Simulation summary

HSE06 predicts that BaN<sub>3</sub>Br [P2<sub>1</sub>/m] has a mass density of 4.103 g/cm³, a mean NN distance of 1.946 angstrom, a unit-cell parameter a of 5.715 angstrom, a unit-cell edge length b of 4.580 angstrom, a lattice constant c of 8.163 angstrom and a β angle of the conventional unit cell of 100.9 deg.

r2SCAN predicts that Mg<sub>3</sub>HfZr<sub>2</sub>N<sub>6</sub> [C2/m] has a mass density of 6.322 g/cm³, a mean NN distance of 2.221 angstrom, a unit-cell parameter a of 5.541 angstrom, a unit-cell edge length b of 9.598 angstrom, a lattice constant c of 5.439 angstrom and a β angle of the conventional unit cell of 109.9 deg.

r2SCAN gives Ba<sub>2</sub>SrMgSi<sub>2</sub> [Pmc2<sub>1</sub>] a mass density of 3.837 g/cm³, a mean NN distance of 3.141 angstrom, a unit-cell parameter a of 4.979 angstrom, a unit-cell edge length b of 9.226 angstrom, a lattice constant c of 8.343 angstrom and a mean separation ⟨d⟩ between strontium and its 4 closest neighbors of 3.166 angstrom.

r2SCAN gives Y<sub>6</sub>Cu<sub>6</sub>InGe<sub>2</sub> [C2/m] a mass density of 6.448 g/cm³, a mean NN distance of 2.688 angstrom, a unit-cell parameter a of 8.289 angstrom, a unit-cell edge length b of 13.43 angstrom, a lattice constant c of 5.514 angstrom and a β angle of the conventional unit cell of 99.54 deg.

PBEsol predicts that Mn<sub>7</sub>FePd<sub>6</sub>Ni<sub>2</sub> [C2] (remark: not the ground state) has a mass density of 9.106 g/cm³, a mean NN distance of 2.601 angstrom, a unit-cell parameter a of 5.650 angstrom, a unit-cell edge length b of 13.66 angstrom, a lattice constant c of 5.654 angstrom and a β angle of the conventional unit cell of 90.00 deg.

r2SCAN predicts that ordered Mg<sub>0.5</sub>Hg<sub>0.5</sub>Se<sub>0.25</sub>S<sub>0.75</sub> [Pm] has a mass density of 5.162 g/cm³, a mean NN distance of 2.488 angstrom, a unit-cell parameter a of 5.861 angstrom, a unit-cell edge length b of 4.160 angstrom, a lattice constant c of 8.246 angstrom and a β angle of the conventional unit cell of 90.11 deg.

r2SCAN predicts that Co<sub>2</sub>Zr<sub>3</sub>Ge<sub>4</sub> [C2/m] has a mass density of 7.711 g/cm³, a mean NN distance of 2.461 angstrom, a unit-cell parameter a of 10.20 angstrom, a unit-cell edge length b of 3.974 angstrom, a lattice constant c of 7.674 angstrom and a β angle of the conventional unit cell of 109.2 deg.

When LaScO3 (perovskite, Pnma) is measured, the density is 5.786 g/cm³ (from unit-cell volume). HSE06 predicts that LaScO<sub>3</sub> (lanthanum scandate) [R-3c] has a mass density of 5.799 g/cm³, a mean NN distance of 2.144 angstrom, a unit-cell parameter a of 5.760 angstrom, a lattice constant c of 13.87 angstrom and a mean separation ⟨d⟩ between scandium and its 6 closest neighbors of 2.093 angstrom.

r2SCAN gives SrCa<sub>2</sub>Cr<sub>3</sub>Ni<sub>3</sub>P<sub>6</sub> [F222] a mass density of 4.637 g/cm³, a mean NN distance of 2.415 angstrom, a unit-cell parameter a of 5.377 angstrom, a unit-cell edge length b of 11.32 angstrom, a lattice constant c of 16.13 angstrom and a mean separation ⟨d⟩ between strontium and its 22 closest neighbors of 3.449 angstrom.

r2SCAN gives TiNiCo2Al10 [I4/mmm] a mass density of 3.998 g/cm³, a mean NN distance of 2.468 angstrom, a unit-cell parameter a of 5.715 angstrom, a lattice constant c of 12.57 angstrom, a mean separation ⟨d⟩ between titanium and its 12 closest neighbors of 2.774 angstrom and a mean separation ⟨d⟩ between nickel and its 12 closest neighbors of 2.778 angstrom.

r2SCAN gives CsRbNiBi<sub>2</sub> [Cmcm] a mass density of 6.117 g/cm³, a mean NN distance of 3.006 angstrom, a unit-cell parameter a of 7.832 angstrom, a unit-cell edge length b of 14.49 angstrom, a lattice constant c of 6.650 angstrom and a mean separation ⟨d⟩ between cesium and its 2 closest neighbors of 3.919 angstrom.

r2SCAN gives Co<sub>5</sub>Al<sub>2</sub>Ga<sub>4</sub> [Imm2] a mass density of 7.779 g/cm³, a mean NN distance of 2.425 angstrom, a unit-cell parameter a of 4.009 angstrom, a unit-cell edge length b of 12.00 angstrom, a lattice constant c of 5.567 angstrom and a mean separation ⟨d⟩ between gallium and its 12 closest neighbors of 2.615 angstrom.

r2SCAN gives Be2Cd2SnPb3As8 [C2] a mass density of 6.275 g/cm³, a mean NN distance of 2.431 angstrom, a unit-cell parameter a of 8.362 angstrom, a unit-cell edge length b of 11.97 angstrom, a lattice constant c of 8.367 angstrom and a β angle of the conventional unit cell of 90.01 deg.

HSE06 predicts that ordered TiRhAs<sub>0.5</sub>P<sub>0.5</sub> [P-4m2] has a mass density of 7.084 g/cm³, a mean NN distance of 2.486 angstrom, a mean separation ⟨d⟩ between arsenic and its 4 closest neighbors of 2.517 angstrom and a mean separation ⟨d⟩ between phosphorus and its 4 closest neighbors of 2.471 angstrom.

r2SCAN gives ordered La<sub>2</sub>Rh<sub>2</sub>In<sub>0.5</sub>Ga<sub>0.5</sub> [C2/m] a mass density of 8.411 g/cm³, a mean NN distance of 2.740 angstrom, a unit-cell parameter a of 9.762 angstrom, a unit-cell edge length b of 6.022 angstrom, a lattice constant c of 7.736 angstrom and a β angle of the conventional unit cell of 90.24 deg.

r2SCAN+D3(BJ) predicts that Al<sub>2</sub>Sn<sub>2</sub>Si<sub>2</sub>O<sub>11</sub> [P-1] has a mass density of 3.669 g/cm³, a mean NN distance of 1.700 angstrom, a unit-cell parameter a of 5.310 angstrom, a unit-cell edge length b of 5.415 angstrom, a lattice constant c of 9.424 angstrom and a mean separation ⟨d⟩ between silicon and its 4 closest neighbors of 1.631 angstrom.

r2SCAN gives Pt4AlGa [Pmc21] a mass density of 16.43 g/cm³, a mean NN distance of 2.580 angstrom, a unit-cell parameter a of 2.816 angstrom, a unit-cell edge length b of 9.398 angstrom, a lattice constant c of 6.696 angstrom and a mean separation ⟨d⟩ between platinum and its 12 closest neighbors of 2.790 angstrom.

r2SCAN gives Mg<sub>3</sub>CdPdPtCu<sub>6</sub> [R3m] a mass density of 8.113 g/cm³, a mean NN distance of 2.601 angstrom, a unit-cell parameter a of 4.879 angstrom, a lattice constant c of 25.86 angstrom, a mean separation ⟨d⟩ between magnesium and its 16 closest neighbors of 2.972 angstrom and a mean separation ⟨d⟩ between cadmium and its 16 closest neighbors of 2.975 angstrom.

PBEsol gives BeAg2Cl4 [I-42m] a mass density of 3.518 g/cm³, a mean NN distance of 2.176 angstrom, a unit-cell parameter a of 5.936 angstrom, a lattice constant c of 9.821 angstrom and a mean separation ⟨d⟩ between silver and its 4 closest neighbors of 2.542 angstrom.

PBEsol predicts that Ti<sub>8</sub>MnFe<sub>5</sub>Pd<sub>2</sub> [I4/mmm] has a mass density of 7.327 g/cm³, a mean NN distance of 2.554 angstrom, a unit-cell parameter a of 5.912 angstrom, a lattice constant c of 12.06 angstrom, a mean separation ⟨d⟩ between manganese and its 8 closest neighbors of 2.532 angstrom and a mean separation ⟨d⟩ between iron and its 8 closest neighbors of 2.571 angstrom.

PBEsol predicts that ordered YPTe<sub>0.5</sub>Se<sub>0.5</sub> [P-1] has a mass density of 5.664 g/cm³, a mean NN distance of 2.710 angstrom, a unit-cell parameter a of 5.450 angstrom, a unit-cell edge length b of 5.456 angstrom, a lattice constant c of 9.508 angstrom and a mean separation ⟨d⟩ between selenium and its 5 closest neighbors of 2.982 angstrom.

r2SCAN predicts that ordered Ge<sub>0.5</sub>Sn<sub>0.5</sub>O<sub>2</sub> [P2<sub>1</sub>/c] has a mass density of 6.618 g/cm³, a mean NN distance of 1.915 angstrom, a unit-cell parameter a of 5.463 angstrom, a unit-cell edge length b of 4.624 angstrom, a lattice constant c of 5.476 angstrom and a β angle of the conventional unit cell of 112.1 deg.

r2SCAN predicts that ordered Al<sub>0.25</sub>In<sub>0.75</sub>O [Amm2] has a mass density of 5.382 g/cm³, a mean NN distance of 2.010 angstrom, a unit-cell parameter a of 5.370 angstrom, a unit-cell edge length b of 5.361 angstrom, a lattice constant c of 9.332 angstrom and a mean separation ⟨d⟩ between indium and its 4 closest neighbors of 2.214 angstrom.

r2SCAN gives Ca<sub>3</sub>MgMo<sub>4</sub>O<sub>16</sub> [C2] a mass density of 4.398 g/cm³, a mean NN distance of 1.885 angstrom, a unit-cell parameter a of 10.07 angstrom, a unit-cell edge length b of 11.51 angstrom, a lattice constant c of 7.000 angstrom and a β angle of the conventional unit cell of 133.2 deg.

PBEsol predicts that CaZnS<sub>2</sub> [Pmmn] has a mass density of 3.696 g/cm³, a mean NN distance of 2.553 angstrom, a unit-cell parameter a of 3.726 angstrom, a unit-cell edge length b of 5.478 angstrom, a lattice constant c of 7.466 angstrom and a mean separation ⟨d⟩ between sulfur and its 6 closest neighbors of 2.675 angstrom.

r2SCAN gives Nb<sub>8</sub>Cu<sub>3</sub>NiAl<sub>12</sub> [R-3m] a mass density of 6.077 g/cm³, a mean NN distance of 2.600 angstrom, a unit-cell parameter a of 10.24 angstrom, a lattice constant c of 11.89 angstrom, a mean separation ⟨d⟩ between copper and its 6 closest neighbors of 2.483 angstrom and a mean separation ⟨d⟩ between nickel and its 6 closest neighbors of 2.437 angstrom.

r2SCAN gives MgCdCu<sub>3</sub>Ga [P6<sub>3</sub>mc] a mass density of 7.539 g/cm³, a mean NN distance of 2.595 angstrom, a unit-cell parameter a of 5.069 angstrom, a lattice constant c of 7.862 angstrom, a mean separation ⟨d⟩ between magnesium and its 16 closest neighbors of 2.952 angstrom and a mean separation ⟨d⟩ between cadmium and its 16 closest neighbors of 2.951 angstrom.

r2SCAN gives SnGePb3Si3 [Cm] a mass density of 6.323 g/cm³, a mean NN distance of 2.561 angstrom, a unit-cell parameter a of 8.779 angstrom, a unit-cell edge length b of 8.669 angstrom, a lattice constant c of 6.193 angstrom and a β angle of the conventional unit cell of 90.52 deg.

r2SCAN gives ordered Rb<sub>0.25</sub>K<sub>0.75</sub>GaH [Pm] a mass density of 3.012 g/cm³, a unit-cell parameter a of 7.456 angstrom, a unit-cell edge length b of 4.734 angstrom, a lattice constant c of 8.135 angstrom, a β angle of the conventional unit cell of 111.2 deg and a mean separation ⟨d⟩ between potassium and its 4 closest neighbors of 2.789 angstrom.

In experiments on BaSnS3 (Pnma), a = 8.53, b = 3.93, c = 14.52 Å (on the paper's own axes). In experiments on BaSnS3 (monoclinic), the density is 4.14 g/cm³ (experimental). PBEsol gives BaSnS<sub>3</sub> [Pnma] a mass density of 4.666 g/cm³, a mean NN distance of 2.642 angstrom, a unit-cell parameter a of 6.497 angstrom, a unit-cell edge length b of 6.886 angstrom, a lattice constant c of 11.21 angstrom and a mean separation ⟨d⟩ between tin and its 3 closest neighbors of 2.530 angstrom.

r2SCAN predicts that Cd<sub>3</sub>Hg<sub>9</sub>S<sub>10</sub>Se<sub>2</sub> [Pm] has a mass density of 6.820 g/cm³, a mean NN distance of 2.568 angstrom, a unit-cell parameter a of 7.298 angstrom, a unit-cell edge length b of 4.224 angstrom, a lattice constant c of 20.85 angstrom and a β angle of the conventional unit cell of 96.69 deg.

PBEsol gives ScAl<sub>2</sub>B<sub>3</sub>N<sub>6</sub> [P31m] a mass density of 3.391 g/cm³, a mean NN distance of 1.654 angstrom, a unit-cell parameter a of 5.078 angstrom, a lattice constant c of 4.723 angstrom, a mean separation ⟨d⟩ between aluminum and its 4 closest neighbors of 1.819 angstrom and a mean separation ⟨d⟩ between scandium and its 4 closest neighbors of 2.017 angstrom.